crystal; symmetry; case; method; remark; result; observed
Zr6B3N2; C2/m; -; BEEF-vdW; doubtful: it includes the strain energy of another functional's geometry; enthalpy of formation -0.94 eV per atom; -
Ge3Sn6C; R3m; -; PET-OMAD-S (machine-learned potential); -; lowest zone-center optical phonon frequency (negative if imaginary) 25.93 cm^-1; -
HfZn3Ga3; R-3m; -; PBEsol; -; "density of states within about 0.2 eV of the Fermi energy 0.275 states/eV per atom; Voigt–Reuss–Hill shear modulus 50.79 GPa; VRH Young's modulus 127.9 GPa; elastic modulus C11 188.4 GPa; elastic modulus C12 57.12 GPa; elastic modulus C13 39.49 GPa"; -
Gd2C; R-3m; -; r2SCAN; -; magnetization M 5.16 μB/atom; saturation moment per atom = 5.2 μB (anti-CdCl2-type layered rhombohedral, single crystal, 2 K, vibrating sample magnetometry)
chalcopyrite ZnGeP2; I-42d; biaxial ε∥ = -1%, (110) plane; HSE06; -; atomic volume 19.8 Å3/atom; unstrained ZnGeP2 (I-42d): volume = 20.05 Å³/atom (diffraction)
Ag3AlS4; I-42m; -; MACE-MPA-0 (machine-learned potential); -; atomic volume 22.5 Å3/atom; -
Ag2Sn2SiGeSe8; C2; -1% biaxial strain in the (010) plane; r2SCAN; -; "distance from Ge to its farthest first-shell neighbor 2.374 Å; (010) out-of-plane strain 1.419 %"; -
C52H46O4; P-1; at 4 GPa; rVV10; -; "distance from H to its farthest first-shell neighbor 1.104 Å; volume change -14.57 %"; -
IrAg7; Fm-3m; at 3 GPa; r²SCAN+rVV10; -; density of states within about 0.2 eV of the Fermi energy 0.366 states/eV per atom; -
TaWMoS6; Cm; biaxial ε∥ = -2%, (001) plane; rev-vdW-DF2; -; "density of states within about 0.2 eV of the Fermi energy 0.331 states/eV per atom; energy relative to the unstrained structure 7.421 meV atom⁻¹; ⟨σ∥⟩ (tension positive) -3.255 GPa"; -
Ni3AgCu2In2; R3m; -; r2SCAN; -; density of states within about 0.2 eV of the Fermi energy 0.541 states/eV per atom; -
chalcopyrite ZnSnP2; I-42d; +3% biaxial strain in the (110) plane, other dimensions held; HSE06; -; "average nearest-neighbour interatomic distance 2.465 Å; smallest first-neighbour distance of phosphorus 2.439 Å; distance from P to its farthest first-shell neighbor 2.563 Å"; -
NbPt3S8; P-3m1; -; r²SCAN+rVV10; -; density of states within about 0.4 eV of the Fermi energy 0.176 states/eV per atom; -
Mn3Pd5; P2/m; -; MACE-MPA-0 (machine-learned potential); -; atomic volume 15.4 Å3/atom; -
Pb6GeSi5; P3m1; -; PBEsol; -; density of states within about 0.4 eV of the Fermi energy 0.348 states/eV per atom; -
Zr3VC3N; R3m; -; WC; doubtful: it includes the strain energy of another functional's geometry; enthalpy of formation -1.14 eV per atom; -